Benchmark for C5H6ClN3O2 (P-1)

### Volume
| source | value | notes |
|---|---|---|
| r2SCAN+rVV10 | 9.87 Å³/atom | calculated |
| lab | 10.45 Å³/atom | 100 K, diffraction |